Simulation summary

HSE06 run on lithium nickel oxide (P21/c) finished: calculated Eg (direct) = 2.43 eV, ρ = 4.94 g cm⁻³ [lab value: LiNiO2 (R-3m): band gap 0.4 eV (powder), density 4.78 g/cm³]
HSE06 run on potassium scandium fluoride KSc2F7 (Cmmm) finished: calculated Eg (direct) = 8.39 eV